{"formula": "Ti3Pt3Ge2Si", "sg": "Imm2", "case": "+1.6% biaxial strain in the (001) plane", "xc": "DFT-r2SCAN", "unit-cell edge length a [Å]": 4.253, "cell parameter along the b axis [Å]": 12.77, "length of lattice vector c [Å]": 5.815, "crystallographic density Dx [g/cm^3]": 9.488, "average nearest-neighbor distance ⟨dNN⟩ [Å]": 2.550, "minimum distance from Pt to its nearest neighbors [Å]": 2.524}
{"formula": "Sm₆O₆TeS₂", "sg": "P3̄1m", "xc": "DFT-PBEsol", "unit-cell edge length a [Å]": 6.722, "length of lattice vector c [Å]": 6.860, "crystallographic density Dx [g/cm^3]": 7.361, "average nearest-neighbor distance ⟨dNN⟩ [Å]": 2.408}
{"formula": "carbon disulphide", "sg": "Cmce", "case": "under an applied pressure of 0.5 GPa", "xc": "HSE06+D3", "unit-cell edge length a [Å]": 6.383, "cell parameter along the b axis [Å]": 5.430, "length of lattice vector c [Å]": 9.234, "crystallographic density Dx [g/cm^3]": 1.580, "average nearest-neighbor distance ⟨dNN⟩ [Å]": 1.542, "minimum distance from C to its nearest neighbors [Å]": 1.542, "measured": "CS2 (Cmce): a = 6.344, b = 5.524, c = 8.997 Å (single crystal, 143 K, single-crystal X-ray diffraction, on the paper's own axes); CS2 (Cmce) at ambient pressure: density 1.554 g/cm³"}
{"formula": "lead aluminum niobium oxide Pb₂AlNbO₆", "sg": "Fm3̄m", "xc": "DFT-r2SCAN", "unit-cell edge length a [Å]": 7.846, "crystallographic density Dx [g/cm^3]": 8.669, "average nearest-neighbor distance ⟨dNN⟩ [Å]": 2.104}
{"formula": "magnesium titanium tantalum oxide MgTi₂TaO₆", "sg": "R3", "case": "-0.8% equibiaxial strain in (0001)", "xc": "DFT-r2SCAN", "unit-cell edge length a [Å]": 5.120, "length of lattice vector c [Å]": 13.95, "crystallographic density Dx [g/cm^3]": 6.241, "average nearest-neighbor distance ⟨dNN⟩ [Å]": 2.008, "minimum distance from O to its nearest neighbors [Å]": 1.974, "distance from oxygen to the furthest atom in its first coordination sphere [Å]": 2.132}
{"formula": "Au3Cu7", "sg": "C2/m", "case": "+1.2% uniaxial strain along [100]", "xc": "DFT-r2SCAN", "unit-cell edge length a [Å]": 13.76, "cell parameter along the b axis [Å]": 3.748, "length of lattice vector c [Å]": 5.321, "crystallographic density Dx [g/cm^3]": 12.84, "average nearest-neighbor distance ⟨dNN⟩ [Å]": 2.619, "minimum distance from Au to its nearest neighbors [Å]": 2.599}
{"formula": "platinum copper germanide Pt₃CuGe₆", "sg": "R3̄m", "case": "uniaxially strained by +1% along [0001]", "xc": "DFT-r2SCAN", "unit-cell edge length a [Å]": 4.065, "length of lattice vector c [Å]": 36.89, "crystallographic density Dx [g/cm^3]": 10.23, "average nearest-neighbor distance ⟨dNN⟩ [Å]": 2.563, "minimum distance from Pt to its nearest neighbors [Å]": 2.518, "distance from platinum to the furthest atom in its first coordination sphere [Å]": 2.690}
{"formula": "BiCuRb₂Cs₃Sb", "sg": "R3m", "case": "under an applied pressure of 4 GPa", "xc": "DFT-HSE06", "unit-cell edge length a [Å]": 6.018, "length of lattice vector c [Å]": 27.75, "crystallographic density Dx [g/cm^3]": 5.517, "average nearest-neighbor distance ⟨dNN⟩ [Å]": 3.166, "minimum distance from Bi to its nearest neighbors [Å]": 2.527, "distance from bismuth to the furthest atom in its first coordination sphere [Å]": 2.527}
{"formula": "Mo-Al compound Mo₂Al₃", "sg": "I4/mmm", "case": "+2.4% equibiaxial strain in (001)", "xc": "DFT-r2SCAN", "unit-cell edge length a [Å]": 3.407, "length of lattice vector c [Å]": 13.55, "crystallographic density Dx [g/cm^3]": 5.763, "average nearest-neighbor distance ⟨dNN⟩ [Å]": 2.596, "minimum distance from Al to its nearest neighbors [Å]": 2.660, "distance from aluminum to the furthest atom in its first coordination sphere [Å]": 2.865}
{"formula": "Rb₂Sn₂SbBi", "sg": "P3m1", "xc": "DFT-r2SCAN", "unit-cell edge length a [Å]": 4.514, "length of lattice vector c [Å]": 13.67, "crystallographic density Dx [g/cm^3]": 5.087, "average nearest-neighbor distance ⟨dNN⟩ [Å]": 3.218}
{"formula": "Ta-Mo compound Ta₇Mo", "sg": "P4/mmm", "case": "+1% equibiaxial strain in (001)", "xc": "DFT-r2SCAN", "unit-cell edge length a [Å]": 4.688, "length of lattice vector c [Å]": 6.503, "crystallographic density Dx [g/cm^3]": 15.83, "average nearest-neighbor distance ⟨dNN⟩ [Å]": 2.843, "minimum distance from Ta to its nearest neighbors [Å]": 2.833, "distance from tantalum to the furthest atom in its first coordination sphere [Å]": 3.323}
{"formula": "Ta₅C₃P₂", "sg": "R3̄m", "xc": "DFT-r2SCAN", "unit-cell edge length a [Å]": 3.233, "length of lattice vector c [Å]": 42.75, "crystallographic density Dx [g/cm^3]": 12.91, "average nearest-neighbor distance ⟨dNN⟩ [Å]": 2.289}
{"formula": "magnesium vanadium oxide MgV₅O₁₂", "sg": "C2", "case": "uniaxially strained by -2% along [100]", "xc": "DFT-HSE06", "unit-cell edge length a [Å]": 9.797, "cell parameter along the b axis [Å]": 9.109, "length of lattice vector c [Å]": 5.784, "crystallographic density Dx [g/cm^3]": 3.228, "average nearest-neighbor distance ⟨dNN⟩ [Å]": 1.712, "minimum distance from Mg to its nearest neighbors [Å]": 2.042}
{"formula": "tungsten digermanide", "sg": "I4/mmm", "case": "+1.2% equibiaxial strain in (110)", "xc": "DFT-r2SCAN", "unit-cell edge length a [Å]": 3.336, "length of lattice vector c [Å]": 8.279, "crystallographic density Dx [g/cm^3]": 11.86, "average nearest-neighbor distance ⟨dNN⟩ [Å]": 2.683, "minimum distance from Ge to its nearest neighbors [Å]": 2.677, "distance from germanium to the furthest atom in its first coordination sphere [Å]": 2.801, "measured": "unstrained WGe2 (I4/mmm): a = 3.32, c = 8.192 Å (powder, diffraction); unstrained WGe2 (MoSi2 type, I4/mmm): density 12.1 g/cm³ (X-ray density, Ge-rich limit of homogeneity range, X-ray powder diffraction)"}
{"formula": "strontium iron tantalum oxide Sr₂FeTaO₆", "sg": "Fm3̄m", "xc": "DFT-r2SCAN", "unit-cell edge length a [Å]": 7.962, "crystallographic density Dx [g/cm^3]": 6.686, "average nearest-neighbor distance ⟨dNN⟩ [Å]": 2.148}
{"formula": "ZnMnLa₂As₂S₂", "sg": "P4̄m2", "xc": "DFT-PBEsol", "unit-cell edge length a [Å]": 4.436, "length of lattice vector c [Å]": 8.940, "crystallographic density Dx [g/cm^3]": 5.777, "average nearest-neighbor distance ⟨dNN⟩ [Å]": 2.659, "minimum distance from La to its nearest neighbors [Å]": 2.741, "distance from lanthanum to the furthest atom in its first coordination sphere [Å]": 2.741}